compound	symmetry	case	method	remark	volume per atom [Å³ per atom]	observed
Hf5 S3 Te1	Cm	-	PET-MAD-S 1.6 (machine-learned potential)	-	21	-
CrAl3	I4/mmm	+2% uniaxial strain along [001]	MACE-MPA-0 (machine-learned potential)	not the ground state	15	-
Al4 Co1 Cu1 Ru2	Amm2	-	r2SCAN meta-GGA	-	13	-
Cd1 Se1 Te2 Zn2	P3m1	uniaxial strain ε = +0.75% along [11-20]	MACE-MPA-0 (machine-learned potential)	-	30	-
MoO3-II	-	-	rev-vdW-DF2	-	13	MoO3 (Pnma): volume 12.69 Å³/atom (diffraction)
Ba3 Ca1 O9 Sn2	P-3m1	under biaxial strain of -2% in the (10-10) plane	vdW-DF2	-	16	-
N1 Si1 Ti2	R-3m	-	r2SCAN meta-GGA	-	13	-
Al3 Cu1 P2 Se2	P-4m2	-	vdW-DF-cx	-	22	-
Se2 Sn1 Te2 Zr1	C2/m	-	r²SCAN+D3(BJ)	doubtful: it relaxed to a cell whose proportions differ from the given one's by over 8%	30	-
C40H24S2	P-1	-	rVV10	-	10	volume 10.57 Å³/atom (200 K, diffraction)
Nb1 Ta2 W8	C2/m	pressurized to 1.5 GPa	r2SCAN meta-GGA	-	16	-
ordered In0.2Ga0.4Al0.4P	C222	-	HSE06 hybrid DFT	-	21	-
Ni1 Se4 W1	P2/c	uniaxial strain ε = -1.5% along [100]	r2SCAN meta-GGA	-	19	-
ordered NaMgAs0.5P0.5	P-4m2	-	PET-OMAD-S (machine-learned potential)	-	22	-
C6H12N2S4	P-1	at 4 GPa	HSE06+D3(BJ)	-	9	-
Au1 Fe4 Mo1	F-43m	under biaxial strain of -1% in the (001) plane	r2SCAN meta-GGA	doubtful	13	-
Pb1 S1 Se4 Zn4	I-4m2	-	DFT (PBEsol)	-	24	-
Sr2Au10AlGa	P-4m2	-3% uniaxial strain along [001]	DFT (PBEsol)	-	19	-
Fe2 Ni9 Si1	P4/mmm	-	DFT (PBEsol)	-	11	-
In3 Ru1	P4_2/mnm	under biaxial strain of -1.5% in the (110) plane	r2SCAN meta-GGA	-	22	-
NiPtAu2Ag4	Pm	-3% biaxial strain in the (001) plane	EAM (force field)	-	15	-
Mg1 O3 Pd2	C2/m	-	PET-OMat-S (machine-learned potential)	-	11	-
ScRh4Ga3	R-3m	-	DFT-LDA	-	14	-
Ca1 Gd1 P1 Te1	R3m	-	HSE12	-	28	-